| Crystal | Space group | Case | Functional | Remark | Result | measured |
|---|---|---|---|---|---|---|
| BeZn2SSe2 | P3m1 | (11-20) surface, 9.5 Å film | r2SCAN+D4 | doubtful: it includes the strain energy of another functional's geometry | surface energy 0.40 J/m² | - |
| 2-MnP$_{4}$ | - | - | HSE06 | - | computed smallest direct gap 1.711 eV | MnP4 (monoclinic 8-layer (8L), C2/c): band gap 0.28 eV (single crystal, thermal gap, twice the resistivity activation energy, resistivity vs temperature) |
| NiRu | - | (110) surface slab, film thickness ~9 Å, {100}-oriented with respect to the parent cubic axes | revPBE | - | computed band gap 0.00 eV | - |
| WTaS$_{2}$Se$_{2}$ | P$\bar{6}$m2 | neutral selenium vacancy, supercell size: 24 atoms, reference: pure elements | PET-OMat-S (machine-learned potential) | doubtful: it includes the strain energy of another functional's geometry | formation energy 2.14 eV | - |
| NaKH$_{2}$ | - | (110) surface slab, roughly 10 Å in thickness, a {100} face of the cubic parent, outermost potassium substituted with thallium | LDA | - | height between the outermost atoms 7.707 Å; distance from a replaced site to the nearest atom of the rest of the film 2.259 Å | - |
| rhombohedral Bi$_{2}$Se$_{3}$ | R$\bar{3}$m | 2D slab, number of layers: 2 | HSE06@PBE | - | electron affinity 4.91 eV | - |
| AlBN$_{2}$ | Cm | neutral aluminum vacancy (5-fold site), (001) biaxial strain ε = -0.5% (indexed on the ordered crystal's axes), 32 atoms per cell | HSE06@PBE | - | computed widest gap near the Fermi level 2.147 eV; computed gap between filled and empty levels 1.587 eV; net spin moment of the cell 1 μB; largest spin moment on one atom 0.273 μB | - |
| Ga$_{6}$Te$_{2}$SeS$_{3}$ | - | 2D slab | MACE-MPA-0 (machine-learned potential) | - | highest zone-centre vibration of the computed cell 282.4 cm⁻¹ | - |
| Au$_{4}$NiFe$_{3}$ | P2/m | - | LDA | - | magnetic moment 1.05 μB per atom | - |
| AlCuMn$_{6}$C$_{2}$ | P4/mmm | iron dopant on a manganese site (site 1 of 3), sublattice concentration 1/24 | r²SCAN | - | density of states within about 0.4 eV of the Fermi level 0.582 states/eV per atom; spin polarisation near the Fermi level -24.14 %; net spin moment of the cell 60.08 μB; largest spin moment on one atom 2.703 μB | - |
| Mo$_{3}$TaS$_{8}$ | P$\bar{6}$m2 | chlorine dopant on a sulfur site (site 3 of 4), sublattice concentration 1/24 | r2SCAN+D3(BJ) | - | lattice constant a 3.215 Å; lattice constant c 24.41 Å; mean distance from the doped site to its 3 nearest neighbours 2.500 Å; change in volume per atom -0.225 % | - |
| alpha-CdSO4 | Pmn21 | - | PBE | - | lattice constant a 6.588 Å; lattice constant b 4.857 Å; lattice constant c 4.888 Å; density 4.426 g/cm³; mean distance to the nearest neighbour 1.622 Å; shortest distance between two atoms 1.479 Å | a = 6.558, b = 4.698, c = 4.719 Å (diffraction, on the paper's own axes), density 4.69 g/cm³ (orthorhombic, 298 K) |
| GeSi$_{5}$N$_{8}$ | Pm | neutral nitrogen vacancy (site 2 of 8), periodic cell with 28 atoms | PBEsol | - | mean outward shift of the defect site's first shell of neighbours -0.088 Å; largest shift of a host atom 0.207 Å | - |
| Sn$_{2}$SSe | Pmc2$_{1}$ | 2D slab, number of layers: 4 | PBE | doubtful | ionization energy 4.56 eV | - |
| V$_{4}$ON$_{3}$ | Pm$\bar{3}$m | - | PET-MAD-S 1.6 (machine-learned potential) | - | volume 8.7 Å³ per atom | - |
| NbW$_{2}$HfO$_{8}$ | P2/m | neutral tungsten vacancy, periodic cell with 24 atoms | WC | - | density of states within about 0.4 eV of the Fermi level 0.309 states/eV per atom | - |
| GaAsP$_{2}$ | Cm | - | PET-OMat-S+D3(BJ) (machine-learned potential) | - | bulk modulus 55 GPa | - |
| MoWS$_{4}$ | P$\bar{6}$m2 | neutral sulfur self-interstitial, periodic cell with 24 atoms | rev-vdW-DF2 | - | largest shift of a host atom 1.010 Å | - |
| Cs2SnI6 | Fm-3m | (111) surface, 20.9 Å film | r²SCAN | - | electron affinity 5.33 eV | - |
| Zn$_{2}$Cd$_{3}$S$_{3}$Se$_{2}$(11$\bar{2}$0) surface | R3m | 8.1 Å thin film | PBEsol | - | surface energy 0.40 J/m² | - |
| TiHf$_{3}$C$_{2}$N$_{2}$ | R3m | - | PBE | - | density of states within about 0.4 eV of the Fermi level 0.255 states/eV per atom | - |
| SnSi$_{2}$CGe$_{2}$(100) surface | I$\bar{4}$m2 | 5.5 Å thin film | r²SCAN | doubtful: it includes the strain energy of another functional's geometry | surface energy 0.75 J/m² | - |
| Ni$_{9}$PtFe$_{2}$(0001) surface | P$\bar{3}$m1 | 18.6 Å thin film | PBE | - | surface energy 2.12 J/m² | - |
| Si$_{2}$CGe(11$\bar{2}$0) surface | R3m | 3.5 Å thin film | PBE+D3(BJ) | - | ionization energy 4.89 eV | - |